Calculated properties

MEAM (force field) run on L12 FeNi3 [Pm-3m] finished: volume = 11.2 Å³ per atom [measured: volume = 11.14 Å³/atom (diffraction)]